Computed values

crystal & symmetry & system & functional & remark & result & experiment \\
\hline
Ti$_{2}$CGe MAX phase & - & (0001) plane strained biaxially by +2% & DFT (PBEsol) & - & phonon contribution to the basal-plane electrical resistivity at room temperature 16.12 μΩ cm; c-axis electron-phonon resistivity at room temperature 23.09 μΩ cm; electron-phonon coupling strength λ 0.344; electron mean free path λ (300 K) 7.789 nm & unstrained Ti2CGe (211 MAX phase, P63/mmc): resistivity = 30 μΩ cm (300 K) \\
Cd2SeS & Cm & - & DFT (PBEsol) & - & ρ 5.265 g/cm3; mean nearest-neighbour (NN) spacing 2.557 Å; unit-cell edge length a 15.56 Å; lattice parameter b 4.219 Å; c-axis length 7.304 Å; β angle of the conventional unit cell 117.9 ° & - \\
IrO$_{2}$ & No. 136 & under 3 GPa & RPBE & - & volume per atom 10.9 Å³/atom & IrO2 (P42/mnm) at ambient pressure: volume = 10.68 Å³/atom (diffraction) \\
HfVN$_{2}$ & No. 160 & - & DFT (PBEsol) & without LO-TO splitting & highest optical phonon frequency at Γ 541 cm⁻¹ & - \\
ScAlGaN$_{3}$ & No. 156 & - & PET-OMat-S+D3(BJ) (machine-learned potential) & - & minimum optical phonon frequency ω$_{min}$ at the Γ point (imaginary modes negative) 135.9 cm⁻¹ & - \\
hexagonal CrSi$_{2}$ & - & - & PET-OMAD-S (machine-learned potential) & - & polycrystalline shear modulus in the Voigt-Reuss-Hill approximation 142.2 GPa; VRH-averaged elastic modulus E 345.3 GPa; elastic stiffness constant C$_{11}$ 402.5 GPa; elastic stiffness constant C$_{12}$ 70.05 GPa; elastic stiffness constant C$_{13}$ 121.5 GPa; elastic stiffness constant C$_{33}$ 383.9 GPa & shear modulus = 147 GPa, Young's modulus = 354.6 GPa, C11 = 372.2 GPa (single crystal), C12 = 45.3 GPa (single crystal), C13 = 82.6 GPa (single crystal), C33 = 385.2 GPa (single crystal) \\
GeSiC$_{2}$ & No. 115 & uniaxially strained by -1% along [001] & DFT (PBEsol) & - & reciprocal of the direction-averaged inverse hole effective mass 0.416 m₀; polycrystalline shear modulus in the Voigt-Reuss-Hill approximation 167.9 GPa; VRH-averaged elastic modulus E 396.8 GPa; elastic stiffness constant C$_{11}$ 462.4 GPa; elastic stiffness constant C$_{12}$ 30.78 GPa & - \\
Mg$_{2}$Si & No. 225 & +3% axial strain along [001] at fixed cross-section & LAK & - & computed band gap 0.67 eV & unstrained Mg2Si (antifluorite, Fm-3m): band gap = 0.78 eV \\
TaCo$_{2}$Ag & No. 123 & - & DFT (PBEsol) & - & average band velocity magnitude at E$_{F}$ 4.216 10⁵ m/s; polycrystalline shear modulus in the Voigt-Reuss-Hill approximation 108.6 GPa; VRH-averaged elastic modulus E 281.7 GPa; elastic stiffness constant C$_{11}$ 353.1 GPa; elastic stiffness constant C$_{12}$ 139.1 GPa; elastic stiffness constant C$_{13}$ 196.1 GPa & - \\
Heusler ScPd$_{2}$Ga & - & - & DFT (PBEsol) & - & volume per atom 15.6 Å³/atom & volume = 15.97 Å³/atom (diffraction) \\
In$_{2}$AlNAs$_{2}$ & No. 119 & - & DFT (PBEsol) & - & ΔH$_{f}$ -0.09 eV atom⁻¹ & - \\
Na3LiBr4 & Pm-3m & - & PW91 & - & reciprocal of the direction-averaged inverse hole effective mass 0.964 m₀ & - \\
cubic Rb$_{2}$Se & - & (001) plane strained biaxially by -2.25% & DFT (PBEsol) & - & effective mass of electrons 0.31 m₀ & - \\
breithauptite (NiSb) & P63/mmc & at 5 GPa & DFT (PBEsol) & - & volume strain ε$_{V}$ -3.505 % & - \\
BN & No. 216 & - & DFT (PBEsol) & - & Voigt-Reuss-Hill Poisson ratio ν$_{VRH}$ 0.123; theoretical Vickers hardness (H$_{v}$, empirical model) 58.63 GPa; polycrystalline longitudinal sound velocity 16.04 km/s; transverse elastic wave velocity in the polycrystal 10.52 km/s; Θ$_{D}$ (elastic) 1901 K & Poisson's ratio = 0.12 (cubic, polycrystal, 298 K), Knoop hardness = 4500 kgf/mm² (cubic), longitudinal speed of sound = 16420 m/s (zinc blende, average calculated from measured elastic moduli), transverse speed of sound = 11200 m/s (zinc blende, orientational average, inelastic X-ray scattering), Debye temperature = 1730 K (cubic, zinc blende) \\
2H-SiC & - & uniaxially strained by -1.2% along [0001] & Vashishta (force field) & - & strain energy per atom 1.341 meV per atom; uniaxial stress σ (positive in tension) -3.472 GPa & - \\
Ba$_{2}$SrAl$_{3}$Si$_{3}$H$_{3}$ & No. 146 & - & DFT (PBEsol) & - & computed band gap 0.56 eV & - \\
geikielite (MgTiO$_{3}$) & No. 148 & under 2.5 GPa & rigid-ion Morse (force field) & - & volume per atom 10.4 Å³/atom & MgTiO3 (R-3) at ambient pressure: volume = 10.26 Å³/atom (diffraction) \\
CaGaSiH & No. 156 & - & PBEsol+D3 & doubtful: the gap is so narrow that the bands may be crossed or inverted & computed smallest direct gap 1.187 eV & - \\
D022 TiAl$_{3}$ & No. 139 & - & r2SCAN meta-GGA & - & room-temperature resistivity 9.5 μΩ cm & TiAl3 (I4/mmm): resistivity = 20 μΩ cm (film, approximate value) \\
SrRh2 & Fd-3m & - & DFT (PBEsol) & - & ΔH$_{f}$ -0.21 eV atom⁻¹ & - \\
NiAl$_{2}$ & No. 164 & - & RPBE & - & volume per atom 14.0 Å³/atom & - \\
BP & No. 194 & - & PET-OMat-S (machine-learned potential) & - & energy relative to zinc blende 1236 meV per atom & - \\
TaMoN & No. 156 & - & DFT (PBEsol) & - & volume per atom 12.7 Å³/atom & TaMoN (P4/nmm): volume = 12.34 Å³/atom (diffraction) \\
bcc Nb & - & under 3 GPa & r2SCAN meta-GGA & - & volume per atom 17.7 Å³/atom & Nb (Im-3m) at ambient pressure: volume = 17.98 Å³/atom (diffraction) \\
Al$_{3}$N$_{2}$As & No. 156 & - & DFT (PBEsol) & - & N(E) within ~0.2 eV of E$_{F}$ 0.213 states/eV per atom; direction-averaged Drude plasma frequency 4.568 eV; ω$_{p}$ (basal plane) 4.925 eV; c-axis unscreened plasma energy 3.751 eV; directionally averaged resistivity–mean free path product 17.45 10⁻¹⁶ Ω m²; in-plane ρ$_{0}$ × λ (⊥ c) 15.51 10⁻¹⁶ Ω m² & - \\
antifluorite Li$_{2}$S & - & - & AM05 & - & reciprocal of the direction-averaged inverse hole effective mass 0.720 m₀ & - \\
Ga2AlP2Sb & I-4m2 & - & DFT (PBEsol) & without LO-TO splitting & highest optical phonon frequency at Γ 410 cm⁻¹ & - \\
SrClF & No. 216 & - & DFT-LDA & - & volume per atom 21.2 Å³/atom & SrClF (P4/nmm): volume = 19.74 Å³/atom (diffraction) \\
ZnO & F-43m & +2% biaxial strain in the (001) plane & PBEsol on HSE06 bands + spin-orbit coupling & - & orientation-averaged electron mobility at room temperature 315.8 cm² V⁻¹ s⁻¹; mean electron mobility in the plane of strain at room temperature 314.5 cm² V⁻¹ s⁻¹; out-of-plane electron mobility at room temperature under in-plane strain 318.4 cm² V⁻¹ s⁻¹ & unstrained ZnO (adamantine, P63mc): electron mobility = 200 cm²/(V s) (300 K, Hall mobility) \\
B3 AlP & - & - & DFT (PBEsol) & - & effective mass of electrons 0.31 m₀ & - \\
IrCu & No. 123 & - & DFT (PBE) & without LO-TO splitting & highest optical phonon frequency at Γ 238 cm⁻¹ & - \\